{"compound": "trigonal NaS4ScZn2", "space_group": "P-3m1", "method": "r2SCAN", "theoretical least direct gap [eV]": 2.68}
{"compound": "monoclinic Ge2PbSSe2", "space_group": "Cc", "method": "r2SCAN+rVV10", "theoretical least direct gap [eV]": 1.31}
{"compound": "monoclinic LiO5SiTa", "space_group": "Cc", "method": "PBE0", "theoretical least direct gap [eV]": 6.31, "density [g/cm³]": 5.15}
{"compound": "monoclinic Cl3SeZr", "space_group": "P2/c", "method": "HSE06", "theoretical least direct gap [eV]": 2.40}
{"compound": "orthorhombic AgS3Ta", "space_group": "Cmcm", "method": "HSE06", "theoretical least direct gap [eV]": 0.72}
{"compound": "monoclinic AlGaS3", "space_group": "Cc", "method": "HSE06", "theoretical least direct gap [eV]": 3.46}
{"compound": "trigonal CoNa2O4Rh", "space_group": "P-3m1", "method": "r2SCAN+U", "theoretical least direct gap [eV]": 1.33}
{"compound": "rhombohedral Au3KNa2P2", "space_group": "R-3m", "method": "HSE06", "theoretical least direct gap [eV]": 1.08}
{"compound": "rhombohedral Cl6Li2Pb", "space_group": "R3", "method": "HSE06", "theoretical least direct gap [eV]": 2.71}
{"compound": "rhombohedral AgBiC2O6", "space_group": "R-3", "method": "r2SCAN", "theoretical least direct gap [eV]": 3.41}
{"compound": "monoclinic AsRaS3", "space_group": "C2/m", "method": "r2SCAN+rVV10", "theoretical least direct gap [eV]": 2.00}
{"compound": "tetragonal Ba2HfS4", "space_group": "I4/mmm", "method": "HSE06", "theoretical least direct gap [eV]": 1.78}
{"compound": "orthorhombic Ag2Br4Pb", "space_group": "Cccm", "system": "spin polarization neglected", "method": "r2SCAN", "theoretical least direct gap [eV]": 1.98}
{"compound": "orthorhombic La4O4Se3", "space_group": "Amm2", "expt.": "band gap = 1.89 eV (diffuse reflectance)", "method": "HSE06", "theoretical least direct gap [eV]": 2.27}
{"compound": "triclinic F4Lu2O2", "space_group": "P-1", "method": "r2SCAN", "theoretical least direct gap [eV]": 4.54}
{"compound": "rhombohedral O2P", "space_group": "R3", "system": "spin polarization neglected", "expt.": "P2O4 (phase not stated): density = 2.54 g/cm³ (molecular formula P4O8)", "method": "HSE06", "theoretical least direct gap [eV]": 6.77, "density [g/cm³]": 2.06}